First-principles data

| Formula | Symmetry | System | Method | Result | lab value |
|---|---|---|---|---|---|
| Mg2AsTe2 | P63/mmc | at 3 GPa | GGA-PBEsol | lattice parameter a 3.875 Å; unit cell dimension c 17.87 Å; density ρ 5.414 g/cc; mean nearest-neighbour (NN) spacing 2.777 Å; smallest first-neighbour distance of arsenic 2.687 Å; largest As–ligand distance in the first coordination shell 2.687 Å | - |
| tetragonal Ba<sub>2</sub>TiTaO<sub>6</sub> | P4/mmm | (001)-plane biaxial strain: -3% | GGA-PBEsol | lattice parameter a 3.912 Å; unit cell dimension c 8.243 Å; density ρ 7.891 g/cc; mean nearest-neighbour (NN) spacing 2.133 Å; smallest first-neighbour distance of oxygen 1.956 Å; largest O–ligand distance in the first coordination shell 2.088 Å | - |
| monoclinic YV<sub>2</sub>O<sub>6</sub> | C2 | - | PBE+U | lattice parameter a 10.64 Å; lattice parameter b 8.543 Å; unit cell dimension c 5.112 Å; cell angle beta (conventional cell) 114.6 degrees | - |
| LaRh2As2 | P4/nmm | -0.75% biaxial strain in the (001) plane | r²SCAN | lattice parameter a 4.294 Å; unit cell dimension c 10.02 Å; density ρ 8.892 g/cc; mean nearest-neighbour (NN) spacing 2.633 Å; smallest first-neighbour distance of arsenic 2.451 Å; largest As–ligand distance in the first coordination shell 2.545 Å | unstrained LaRh2As2 (tetragonal CaBe2Ge2-type, P4/nmm): a = 4.313, c = 9.879 Å (powder XRD) |
| CuGaOTe | P3m1 | at 1.5 GPa | GGA-PBEsol | lattice parameter a 3.537 Å; unit cell dimension c 6.564 Å; density ρ 6.466 g/cc; mean nearest-neighbour (NN) spacing 2.147 Å; smallest first-neighbour distance of tellurium 2.514 Å; largest Te–ligand distance in the first coordination shell 2.782 Å | - |
| rutile SnO2 | P42/mnm | - | GGA-PBE | lattice parameter a 4.820 Å; unit cell dimension c 3.237 Å; density ρ 6.654 g/cc; mean nearest-neighbour (NN) spacing 2.087 Å; smallest first-neighbour distance of oxygen 2.087 Å; largest O–ligand distance in the first coordination shell 2.090 Å | a = 4.728, c = 3.18 Å (powder, X-ray diffraction), density = 6.95 g/cm³ (298 K) |
| hexagonal BaMn<sub>6</sub>Ni<sub>3</sub>P<sub>5</sub> | P6<sub>3</sub>/mmc | - | GGA-PBE | lattice parameter a 6.763 Å; unit cell dimension c 10.24 Å | - |
| cubic Ba<sub>2</sub>ZrMoO<sub>6</sub> | Fm-3m | uniaxial [111] strain of -2.4% | GGA-PBEsol | lattice parameter a 8.185 Å; density ρ 6.761 g/cc; mean nearest-neighbour (NN) spacing 2.177 Å; smallest first-neighbour distance of zirconium 2.097 Å; largest Zr–ligand distance in the first coordination shell 2.097 Å; mean strain normal to the load axis 0.738 % | - |
| trigonal Zn<sub>4</sub>Ta<sub>2</sub>O<sub>9</sub> | P-3c1 | (0001)-plane biaxial strain: -1% | r²SCAN | lattice parameter a 5.132 Å; unit cell dimension c 14.29 Å; density ρ 7.819 g/cc; mean nearest-neighbour (NN) spacing 1.947 Å; smallest first-neighbour distance of oxygen 1.893 Å; largest O–ligand distance in the first coordination shell 2.293 Å | - |
| tetragonal PdCoSi<sub>4</sub> | P4/mmm | - | GGA-PBEsol | lattice parameter a 3.786 Å; unit cell dimension c 5.853 Å; density ρ 5.498 g/cc; mean nearest-neighbour (NN) spacing 2.338 Å; smallest first-neighbour distance of cobalt 2.310 Å; largest Co–ligand distance in the first coordination shell 2.310 Å | - |
| LuAlO3 | R3c | - | GGA-PBEsol | lattice parameter a 5.219 Å; unit cell dimension c 12.75 Å; density ρ 8.282 g/cc; mean nearest-neighbour (NN) spacing 1.939 Å; smallest first-neighbour distance of lutetium 2.186 Å | LuAlO3 (perovskite, Pnma): density = 8.34 g/cm³ (single crystal) |
| trigonal VPtSSe<sub>3</sub> | P3m1 | (0001)-plane biaxial strain: -3% | PBE+D3(BJ) | lattice parameter a 3.474 Å; unit cell dimension c 10.87 Å; density ρ 7.529 g/cc; mean nearest-neighbour (NN) spacing 2.453 Å; smallest first-neighbour distance of platinum 2.477 Å; largest Pt–ligand distance in the first coordination shell 2.482 Å | - |
| Bh CoPt | P-6m2 | at 8 GPa | GGA-PBEsol | lattice parameter a 2.655 Å; unit cell dimension c 4.160 Å; density ρ 16.61 g/cc; mean nearest-neighbour (NN) spacing 2.584 Å; smallest first-neighbour distance of cobalt 2.584 Å; largest Co–ligand distance in the first coordination shell 2.655 Å | CoPt (P4/mmm) at ambient pressure: density = 15.5 g/cm³ (permanent magnet grade) |
| InGaSb2 | P3m1 | - | GGA-PBEsol | lattice parameter a 4.453 Å; unit cell dimension c 7.354 Å; density ρ 5.629 g/cc; mean nearest-neighbour (NN) spacing 2.698 Å; smallest first-neighbour distance of antimony 2.658 Å; largest Sb–ligand distance in the first coordination shell 2.822 Å | - |
| rhombohedral GeSi<sub>5</sub>N<sub>8</sub> | R-3m | - | GGA-PBE | lattice parameter a 5.575 Å; unit cell dimension c 13.72 Å; density ρ 4.385 g/cc; mean nearest-neighbour (NN) spacing 1.833 Å | - |
| trigonal WMo<sub>3</sub>Se<sub>2</sub>Te<sub>6</sub> | P3m1 | - | rev-vdW-DF2 | lattice parameter a 3.476 Å; unit cell dimension c 27.60 Å; density ρ 8.021 g/cc; mean nearest-neighbour (NN) spacing 2.673 Å; smallest first-neighbour distance of tellurium 2.720 Å; largest Te–ligand distance in the first coordination shell 2.731 Å | - |
| orthorhombic Tm<sub>2</sub>Ni<sub>7</sub>AsP<sub>3</sub> | Pmn2<sub>1</sub> | - | GGA-PBE | lattice parameter a 3.704 Å; lattice parameter b 9.180 Å; unit cell dimension c 10.29 Å | - |
| tetragonal HfTaC<sub>2</sub> | P-4m2 | - | GGA-PBEsol | lattice parameter a 3.446 Å; unit cell dimension c 4.914 Å; density ρ 10.91 g/cc; mean nearest-neighbour (NN) spacing 2.096 Å; smallest first-neighbour distance of tantalum 2.074 Å; largest Ta–ligand distance in the first coordination shell 2.074 Å | Ta0.5Hf0.5C (alloy, rock salt, Fm-3m): density = 13.6 g/cm³ (X-ray diffraction) |
| orthorhombic La<sub>3</sub>MnPbO<sub>8</sub> | Cmcm | - | PBE+U | lattice parameter a 5.883 Å; lattice parameter b 18.16 Å; unit cell dimension c 7.930 Å | - |
| orthorhombic In<sub>2</sub>AlP<sub>2</sub>Sb | Imm2 | (100)-plane biaxial strain: +1.5% | GGA-PBEsol | lattice parameter a 4.150 Å; lattice parameter b 4.297 Å; unit cell dimension c 18.14 Å; density ρ 4.521 g/cc; mean nearest-neighbour (NN) spacing 2.540 Å; smallest first-neighbour distance of indium 2.563 Å | - |
| monoclinic HfWO<sub>5</sub> | Pm | (100)-plane biaxial strain: +0.75% | GGA-PBE | lattice parameter a 3.905 Å; lattice parameter b 3.854 Å; unit cell dimension c 6.709 Å; density ρ 7.393 g/cc; mean nearest-neighbour (NN) spacing 1.910 Å; smallest first-neighbour distance of oxygen 1.802 Å | - |
| monoclinic CdHg<sub>2</sub>Zn<sub>5</sub>S<sub>8</sub> | Pm | - | DFT-LDA | lattice parameter a 6.767 Å; lattice parameter b 3.853 Å; unit cell dimension c 12.70 Å; density ρ 5.499 g/cc; mean nearest-neighbour (NN) spacing 2.334 Å; cell angle beta (conventional cell) 90.11 degrees | - |
| Co3InN | Pm-3m | -2% uniaxial strain along [111] | GGA-PBE | lattice parameter a 3.844 Å; density ρ 8.941 g/cc; mean nearest-neighbour (NN) spacing 2.076 Å; smallest first-neighbour distance of nitrogen 1.922 Å; largest N–ligand distance in the first coordination shell 1.922 Å; mean strain normal to the load axis 0.636 % | unstrained Co3InN (Pm-3m): a = 3.854 Å (powder diffraction) |
| tetragonal Si<sub>5</sub>C<sub>4</sub>Ge | I-4 | - | GGA-PBE | lattice parameter a 7.272 Å; unit cell dimension c 4.625 Å; density ρ 3.546 g/cc; mean nearest-neighbour (NN) spacing 1.960 Å; smallest first-neighbour distance of germanium 2.270 Å; largest Ge–ligand distance in the first coordination shell 2.270 Å | - |
| Ti5Nb | Pmm2 | -2% biaxial strain in the (001) plane | GGA-PBEsol | lattice parameter a 2.721 Å; lattice parameter b 4.469 Å; unit cell dimension c 8.038 Å; density ρ 5.644 g/cc; mean nearest-neighbour (NN) spacing 2.639 Å; smallest first-neighbour distance of titanium 2.583 Å | - |
| orthorhombic W<sub>2</sub>MoO<sub>9</sub> | Cmmm | (010)-plane biaxial strain: +1% | GGA-PBEsol | lattice parameter a 7.467 Å; lattice parameter b 12.73 Å; unit cell dimension c 3.834 Å; density ρ 5.535 g/cc; mean nearest-neighbour (NN) spacing 1.906 Å; smallest first-neighbour distance of tungsten 1.901 Å | - |
| orthorhombic SnGe<sub>2</sub>SiO<sub>8</sub> | Immm | uniaxial [001] strain of +1.5% | GGA-PBEsol | lattice parameter a 5.824 Å; lattice parameter b 6.268 Å; unit cell dimension c 6.483 Å; density ρ 5.895 g/cc; mean nearest-neighbour (NN) spacing 1.852 Å; smallest first-neighbour distance of silicon 1.764 Å | - |
| Pb2ZrHfO6 | P4mm | +0.5% biaxial strain in the (001) plane | GGA-PBE | lattice parameter a 4.176 Å; unit cell dimension c 8.490 Å; density ρ 8.749 g/cc; mean nearest-neighbour (NN) spacing 2.158 Å; smallest first-neighbour distance of oxygen 1.982 Å; largest O–ligand distance in the first coordination shell 2.230 Å | - |
| trigonal YGe<sub>2</sub>SbTe<sub>5</sub> | P3m1 | P3m1 chemical order, 20% hetero-pairs | rVV10 | lattice parameter a 4.348 Å; unit cell dimension c 17.42 Å; density ρ 5.787 g/cc; mean nearest-neighbour (NN) spacing 3.016 Å | - |
| rhombohedral Cs<sub>2</sub>Pb<sub>2</sub>Br<sub>3</sub>Cl<sub>3</sub> | R-3m | (0001)-plane biaxial strain: +1% | GGA-PBEsol | lattice parameter a 8.197 Å; unit cell dimension c 19.59 Å; density ρ 4.485 g/cc; mean nearest-neighbour (NN) spacing 3.095 Å; smallest first-neighbour distance of lead 2.813 Å; largest Pb–ligand distance in the first coordination shell 2.940 Å | - |
| rhombohedral Mn<sub>2</sub>P<sub>2</sub>S<sub>3</sub>Se<sub>3</sub> | R3 | (0001)-plane biaxial strain: -0.5% | r2SCAN+rVV10 | lattice parameter a 6.167 Å; unit cell dimension c 19.74 Å; density ρ 3.870 g/cc; mean nearest-neighbour (NN) spacing 2.205 Å; smallest first-neighbour distance of manganese 2.597 Å; largest Mn–ligand distance in the first coordination shell 2.708 Å | - |
| orthorhombic Cr<sub>2</sub>W<sub>2</sub>O<sub>9</sub> | Fddd | - | PBE+U | lattice parameter a 6.741 Å; lattice parameter b 7.007 Å; unit cell dimension c 30.26 Å | - |